Compound	Space group	Method	Volume [Å³ per atom]	measured
Br1 Li2 Nb1 Se2	P63/mmc	HSE06+D3	17.0	-
Al1 Te2 Tl1	I4/mcm	DFT-r2SCAN	32.0	-
Br6 Rh1 Ru1	P-31m	r2SCAN+rVV10	26.9	-
Hf1 Pd2 Zn1	Fm-3m	DFT-r2SCAN	16.0	-
Cu1 K1 O2	Cmcm	r2SCANh	17.1	volume = 17.33 Å³/atom (diffraction)
F2 Hg3 S2	I213	HSE06+D3	19.0	volume = 19.26 Å³/atom (diffraction)
Eu1 Mo2 Na1 O8	I-4	DFT-r2SCAN	12.9	-
Pt2 Sc1 Sn1	Fm-3m	DFT-r2SCAN	17.7	volume = 17.28 Å³/atom (diffraction)
Cl1 F3 O2 P2	P21	r2SCAN+rVV10	16.8	-
B3 Co1 Ti1	Cmcm	DFT-r2SCAN	8.2	-
F6 Ga1 Li1 Rb2	Fm-3m	DFT-r2SCAN	13.6	F6 Ga1 Li1 Rb2 (R-3m): volume = 14.17 Å³/atom (diffraction)
Ag1 F5 Mn1	C2/c	r2SCAN+U	14.2	-